When MnFeP8 [Cc] is calculated with PBE, the formation energy is -0.37 eV per atom.

When Sr2PtSeO6 [I4/m, #87] is calculated with HSE06@PBE, the calculated lowest direct band-gap energy E_dir is 1.320 eV.

We ran PBEsol on Fe2PtPd [Pmmm] and found that its net spin moment is 1.63 Bohr magnetons per atom.

When Ta6NbC7 [Immm] is calculated with PBEsol, the min. optical phonon freq. at Γ (imag. as negative) is 99.81 cm-1.

When α-quartz silicon dioxide [P3121, #152] (ε_biax = +0.75% in the (0001) plane) is calculated with PBEsol, the a-axis length is 4.996 Å, the lattice constant c is 5.448 Å, the ρ_calc is 2.542 g/cm^3, the average distance from each atom to its closest neighbor is 1.621 Å, the smallest first-neighbour distance of silicon is 1.621 Å and the maximum distance from Si to its first-shell neighbors is 1.624 Å. In the lab, SiO2 (low quartz, P3121) shows a = 4.914, c = 5.406 Å (298 K, synthetic, containing Li and Al in solid solution). In the lab, unstrained SiO2 (β-quartz (low-temperature, trigonal), P3121) shows a density of 2.65 g/cm³ (298 K).

When Ni2ZnSi [Fm-3m, #225] is calculated with PBEsol, the bulk modulus K is 199 GPa.

We ran GW (G0W0@LDA) on TiO2 (titania) [P42/nmc, #137] (in the HfO2 lattice) and found that its calculated electronic band gap is 2.96 eV. Measurements on unstrained TiO2 (anatase, I41/amd) find a band gap of 3.3 eV (approximate value).

When Pd2Co2SeSTe2 [P3m1, #156] is calculated with PET-OMat-S (machine-learned potential), the cell volume per atom is 17.8 A^3/atom.

We ran PBE+D3(BJ) on Al2Te3 (aluminium telluride) [P-3m1, #164] (-2.4% axial strain in the [11-20] direction) and found that its DOS within ~0.2 eV of E_F is 0.358 states/eV per atom, its strain energy E_s is 3.468 meV per atom and its axial stress under uniaxial loading (tensile positive) is -1.620 GPa.

When BaCaSn2O6 [P4/mmm] is calculated with PBE, the bulk modulus K is 140 GPa.

We ran CHGNet 0.3.0+D3(BJ) (machine-learned potential) on HfSnO4 [Cmmm, #65] (ε_biax = +1.6% in the (001) plane) and found that its strain energy E_s is 5.396 meV per atom and its mean in-plane stress σ_∥ (positive = tensile) is 4.282 GPa.

We ran PET-OMat-S (machine-learned potential) on rhombohedral FeF3 [R-3c] (+3% biaxial strain in the (0001) plane) (remark: doubtful: the cell's symmetry or starting geometry may have kept it from a lower structure) and found that its cell volume per atom is 14.7 A^3/atom. Experimentally, unstrained FeF3 (R-3c) has a volume of 12.98 Å³/atom (diffraction).